Calculations on CSi₇ (R3m) with GFN1-xTB (tight binding) (remark: doubtful: so small a gap may close between the k-points) yield a calculated Eg of 0.1 eV.

With DFT-LDA, we obtain for Ga₇InTe₃Se₅ (P3m1) (+2.25% [112̄0]/[0001] shear strain) a calculated Eg of 0.2 eV.

With LDA+SOC, we obtain for InCl (indium monochloride) (Cmcm) a calculated Eg of 0.7 eV.

With RPBE, we obtain for Au₂ClBr (Amm2) a calculated Eg of 0.0 eV.

With HSEsol, we obtain for Li₄Br₃Cl (Pm3̄m) a calculated Eg of 6.3 eV.

Calculations on nickel indium selenide (Ni₈In₂Se) (P4/mmm) (in the Pd₈In₂Se lattice) with DFT-LDA yield a calculated Eg of 0.0 eV.

With DFT (PBEsol), we obtain for HfSi₃O₈ (C2/m) a calculated Eg of 3.3 eV.

With r2SCAN meta-GGA, we obtain for KScSn2O6 (P4/mmm) a calculated Eg of 2.3 eV.

Calculations on VNCl (Cmmm) (under an applied pressure of 4 GPa) with r²SCAN+D3(BJ)-ATM yield a calculated Eg of 0.0 eV.

With GW (G0W0 from PBE), we obtain for HfZrO4 (P-4m2) (at 6 GPa) a calculated Eg of 5.9 eV.

Calculations on SmPtSi3 (I4mm) (-1% biaxial strain in the (001) plane) with DFT (PBE) yield a calculated Eg of 0.0 eV.

Calculations on magnesium zinc oxide (MgZnO₂) (Fd3̄m) with optB88-vdW yield a calculated Eg of 2.9 eV. In the lab, Mg0.5Zn0.5O (alloy) shows a band gap of 4.5 eV (film).

Calculations on Na4Mn4PAs3 (Pmm2) (spins ferromagnetic) with HSEsol yield a calculated Eg of 0.0 eV.

Calculations on Ge₃Si (R3̄m) (+1.5% biaxial strain in (0001), no Poisson relaxation) with DFT (PBE) (remark: doubtful: the gap is so narrow that the bands may be crossed or inverted) yield a calculated Eg of 0.1 eV.

With WC, we obtain for potassium hafnium oxide (K₂Hf₂O₅) (Pnna) ((001)-plane biaxial strain: -2.25%) a calculated Eg of 4.4 eV.

Calculations on Cd₃F₂Br₄ (I4/mmm) ((001)-plane biaxial strain: +0.8%) with DFT (PBEsol) yield a calculated Eg of 1.7 eV.

Calculations on tantalum tungsten zirconium carbide (Ta₄WZrC₆) (P3m1) with DFT (PBEsol) yield a calculated Eg of 0.0 eV.

Calculations on In5P2Sb3 (I-4m2) (on the lattice of In5As2Sb3) with LAK yield a calculated Eg of 0.0 eV.

Calculations on the Ru-Pd-Pt-Ni compound RuPdPtNi (Pmmm) with vdW-DF-cx yield a calculated Eg of 0.0 eV.

Calculations on silver niobium sulfide (AgNbS₃) (R3c) with HSE06@PBE yield a calculated Eg of 1.1 eV.

Calculations on SrSnO₃ (strontium tin oxide) (Cmcm) with HSE06@PBE yield a calculated Eg of 3.7 eV. Experimentally, SrSnO3 (orthorhombic perovskite, Pnma) has a band gap of 4.27 eV (indirect).

Calculations on Al₂Se₃ (dialuminum triselenide) (R3) (+2.25% biaxial strain in (0001), no Poisson relaxation) with r2SCAN meta-GGA yield a calculated Eg of 1.3 eV. When unstrained Al2Se3 (defect wurtzite, P63mc) is measured, the band gap is 3.1 eV (300 K).

Calculations on Li2PbGeS4 (P-421m) with DFT (PBEsol) yield a calculated Eg of 0.0 eV. Experiment gives Li2PbGeS4 (tetragonal, I-42m) a band gap of 2.41 eV.

With DFT (PBEsol), we obtain for SnSiO₄ (Cmmm) a calculated Eg of 2.1 eV.

With GW (G0W0 from PBE), we obtain for Ca3PCl3 (Pm-3m) (+1.2% shear strain between [110] and [001]) a calculated Eg of 3.4 eV.

Calculations on Sn₄SSe₃ (Pm) with PBE0 yield a calculated Eg of 1.8 eV. Experiment gives Sn4SSe3 (alloy, Pnma) a band gap of 0.94 eV (300 K).

With rev-vdW-DF2, we obtain for Mn₂AsCl (P4mm) (+4.5% [110]/[001] shear strain) a calculated Eg of 0.0 eV.

Calculations on cadmium manganese sulfide (CdMnS₂) (Cm) with PBE0 yield a calculated Eg of 3.4 eV. In experiments on Mn0.5Cd0.5S (alloy), the optical gap is 2.24 eV (powder, direct-gap plot, (αhν)^2, diffuse reflectance Tauc plot).

With HSE06@PBE, we obtain for magnesium cadmium zinc oxide (Mg₂CdZnO₄) (Pm) ((001)-plane biaxial strain: +1.6%) a calculated Eg of 2.7 eV.

With DFT-LDA, we obtain for CoCuSb6 (Pmn21) (+4.5% uniaxial strain along [010], other dimensions held) a calculated Eg of 0.0 eV.

Calculations on AlBN2 (P-4m2) (+1% biaxial strain in the (110) plane) with DFT (PBE) yield a calculated Eg of 3.1 eV.

Calculations on LiRhO2 (R-3m) (on the lattice of LiCoO2) with DFT (PBE) yield a calculated Eg of 1.3 eV.